DFT results

Within HSE06, a N-for-O substitution (6-fold site) in RbSr2BiO5 (Immm) (1 in 20) is found to have a calculated max. energy gap near EF of 2.553 eV, a calculated energy gap between occupied and unoccupied states of 2.553 eV, a net spin magnetic moment per cell of 1 μB and a maximum spin magnetic moment on a single atom of 0.757 μB.
Li2SnF6 (C2/m) was studied in r2SCAN, where its average volume per atom equals 11 Å³/atom.
A neutral vacancy on the In sublattice in Hf9In2Al (P4/mmm) (24-atom cell) was studied in r2SCAN, where its mean radial displacement of the defect's first coordination shell (positive outward) equals -0.017 Å and its greatest distance moved by any host atom equals 0.039 Å.
A thin (110)-oriented layer of Mg3RhCu2 (about 9 Å thick, with Ag for the outermost Mg) was studied in WC (remark: doubtful), where its density of states within about 0.2 eV of the Fermi energy equals 0.414 states/eV per atom.
Within HSE06, a neutral Hg-on-Zn antisite in ordered Cd0.5Hg0.25Zn0.25S (Pmm2) (32-atom cell) is found to have a calculated max. energy gap near EF of 1.639 eV and a calculated energy gap between occupied and unoccupied states of 1.639 eV.
CsTlCu2Cl4(100) (I222) (7.4 Å film) was studied in r2SCAN+D3(BJ)-ATM, where its VBM depth below vacuum equals 5.6 eV.
A neutral vacancy on the Mn sublattice (site 1 of 2) in manganese(III) oxide (Mn2O3) (Ia-3) (40-atom cell) was studied in HSE06, where its calculated max. energy gap near EF equals 1.694 eV, its calculated energy gap between occupied and unoccupied states equals 1.694 eV, its net spin magnetic moment per cell equals 57 μB and its maximum spin magnetic moment on a single atom equals 3.837 μB. In the lab, Mn2O3 (Ia-3) shows a band gap of 1.4 eV (film, optical absorptance).
Within HSE06, CaAu2In(10-10) (P63/mmc) (12.2 Å film) is found to have a density of states within about 0.2 eV of the Fermi energy of 0.409 states/eV per atom.
A Lu-for-Mo substitution in Cr3Si-type Mo3Sn (1 in 24) was studied in PBEsol, where its density of states within about 0.4 eV of the Fermi energy equals 0.558 states/eV per atom.
PbSn4SeTe4 (I4/mmm) was studied in SevenNet-0 (machine-learned potential), where its Voigt–Reuss–Hill shear modulus equals 20.43 GPa, its Hill-averaged Young's modulus equals 51.83 GPa, its elastic stiffness c11 equals 65.14 GPa, its elastic stiffness c12 equals 40.00 GPa, its elastic stiffness c13 equals 5.85 GPa and its elastic stiffness c33 equals 102.2 GPa.
SrAuGa2Sn(100) (Imm2) (4.4 Å film) was studied in LDA (remark: doubtful: it includes the strain energy of another functional's geometry), where its E_surf equals 1.0 J m⁻².
RuNi (P3m1) was studied in PBEsol, where its average volume per atom equals 12 Å³/atom.
Within MACE-MPA-0 (machine-learned potential), the (101) surface of ScTa2Ga4 (I4/mmm) (4.2 Å film) is found to have an E_surf of 1.4 J m⁻².
Li2InSbSe4(100) (I-4m2) (8.4 Å film) was studied in LDA, where its electron affinity equals 4.7 eV.
Within r2SCAN, ordered Sn0.5Si0.5O2(010) (Cmmm) (9.7 Å film) is found to have an electron affinity of 5.3 eV.
Within HSEsol, a freestanding sheet of NbWS2Te2 (Cm) (1 layer) (remark: doubtful) is found to have a work function φ of 5.2 eV.